Calculated properties

[MACE-MPA-0 (machine-learned potential)] ordered Sn0.5Si1.5GeC (Pmm2, No. 25) (remark: doubtful: it relaxed to a cell whose proportions differ from the given one's by over 8%): lowest optical phonon at the zone centre (negative if imaginary) = 74.35 cm⁻¹
[PBEsol] In6As5Sb (P3m1, No. 156): lowest optical phonon at the zone centre (negative if imaginary) = 21.32 cm⁻¹
[PET-OMat-S (machine-learned potential)] cubic InN, uniaxially strained by +3% along [110]: lowest optical phonon at the zone centre (negative if imaginary) = 417.3 cm⁻¹
[PET-OMAD-S (machine-learned potential)] Na3AsSe4 (I-43m, No. 217), cell parameters taken from Na3PSe4: lowest optical phonon at the zone centre (negative if imaginary) = 60.59 cm⁻¹
[PBEsol] ErTlSe2 (R-3m, No. 166): lowest optical phonon at the zone centre (negative if imaginary) = 46.03 cm⁻¹
[MACE-MPA-0 (machine-learned potential)] D019 Ti3Al, -1.5% equibiaxial strain in (0001): lowest optical phonon at the zone centre (negative if imaginary) = 126.8 cm⁻¹
[MACE-MPA-0 (machine-learned potential)] La2Ru3Fe3Si4 (P2/m, No. 10): lowest optical phonon at the zone centre (negative if imaginary) = -91.41 cm⁻¹
[PBE] ordered BaZr0.5Ti0.5O3 (Fm-3m, No. 225): lowest optical phonon at the zone centre (negative if imaginary) = 85.26 cm⁻¹, mean electronic relative permittivity = 5.636, long-wavelength refractive index (mean over directions) = 2.374, birefringence (extraordinary less ordinary index) = 0.000
[PBE+D3(BJ)] WS2 (P63/mmc, No. 194), +3% strain along [11-20], no Poisson relaxation: lowest optical phonon at the zone centre (negative if imaginary) = 26.34 cm⁻¹, mean electronic relative permittivity = 11.74, long-wavelength refractive index (mean over directions) = 3.426 [experiment: unstrained WS2 (3R, R3m): electronic permittivity 6.8 (along c, 77 K, derived from reflectance at 0.83 um, liquid-nitrogen temperature); unstrained WS2 (layered, uniaxial, P63/mmc): refractive index 2.44 (at 1550 nm, along c, spectroscopic ellipsometry)]
[rigid-ion Morse (force field)] ordered Ba0.5Ca0.5SnO3 (Amm2, No. 38): lowest optical phonon at the zone centre (negative if imaginary) = 52.62 cm⁻¹
[PBEsol] alpha-Hf, (10-10)-plane biaxial strain: +1.5%, cell clamped out of plane: lowest optical phonon at the zone centre (negative if imaginary) = 77.56 cm⁻¹
[CHGNet 0.3.0 (machine-learned potential)] AuCu3-type YSn3, uniaxially strained by -2.4% along [111]: lowest optical phonon at the zone centre (negative if imaginary) = -30.42 cm⁻¹
[SevenNet-l3i5 (machine-learned potential)] SiC (R-3m, No. 166), uniaxially strained by -0.8% along [11-20]: lowest optical phonon at the zone centre (negative if imaginary) = 230.1 cm⁻¹
[PET-OMat-S (machine-learned potential)] Mn3ZnSSe3 (Pm): lowest optical phonon at the zone centre (negative if imaginary) = 46.13 cm⁻¹
[PBEsol] NaInCl4 (R-3m): lowest optical phonon at the zone centre (negative if imaginary) = -75.06 cm⁻¹
[PET-OMat-S (machine-learned potential)] ordered In0.5Sc0.5N (P3m1, No. 156): lowest optical phonon at the zone centre (negative if imaginary) = 121.3 cm⁻¹
[PET-OMat-S+D3(BJ) (machine-learned potential)] ordered Ge0.5Sn0.5S1.5Se0.5 (P3m1, No. 156): lowest optical phonon at the zone centre (negative if imaginary) = 31.35 cm⁻¹
[LDA] ordered Sn0.25Si0.75 (P3m1, No. 156), cell parameters taken from GeSi3: lowest optical phonon at the zone centre (negative if imaginary) = 22.44 cm⁻¹
[SevenNet-l3i5 (machine-learned potential)] MnPdPt3Ni3 (P4mm, No. 99): lowest optical phonon at the zone centre (negative if imaginary) = 58.91 cm⁻¹
[PET-OMAD-S (machine-learned potential)] Sn3SeTe2 (P-3m1, No. 164), at 4 GPa: lowest optical phonon at the zone centre (negative if imaginary) = 70.31 cm⁻¹
[PET-OMAD-S (machine-learned potential)] NbWTe4, 2D sheet: lowest optical phonon at the zone centre (negative if imaginary) = 69.51 cm⁻¹
[PBEsol] SrCa3F8 (Pm-3m), +2% uniaxial strain along [111]: lowest optical phonon at the zone centre (negative if imaginary) = 109.7 cm⁻¹, mean electronic relative permittivity = 2.303, long-wavelength refractive index (mean over directions) = 1.518, birefringence (extraordinary less ordinary index) = -0.004
[PBE] cubic double perovskite Sr2AlSbO6, uniaxially strained by +1.5% along [110]: lowest optical phonon at the zone centre (negative if imaginary) = -100.3 cm⁻¹, mean electronic relative permittivity = 4.021, long-wavelength refractive index (mean over directions) = 2.005
[SevenNet-l3i5 (machine-learned potential)] alpha-Ti (P63/mmc, No. 194): lowest optical phonon at the zone centre (negative if imaginary) = 89.27 cm⁻¹